Benchmark for Y3NiAl3Ge2 (P-62m)

Lattice constant a: calculated: r²SCAN 6.938 Å; GGA-PBEsol 6.879 Å | measured: 6.948 Å (diffraction)
Volume: calculated: GAM 18.99 Å³/atom; AM05 18.78 Å³/atom; LDA 18.27 Å³/atom; MACE-MPA-0 (machine-learned potential) 19.61 Å³/atom; GGA-PBE 19.47 Å³/atom; r2SCAN+rVV10 19.11 Å³/atom; PET-OMat-S (machine-learned potential) 19.42 Å³/atom; r²SCAN 19.27 Å³/atom; MS2 19.06 Å³/atom; GGA-PBEsol 18.81 Å³/atom | measured: 19.31 Å³/atom (diffraction)
Lattice constant c: calculated: GGA-PBEsol 4.129 Å; r²SCAN 4.161 Å | measured: 4.157 Å (ordered Fe2P-type variant)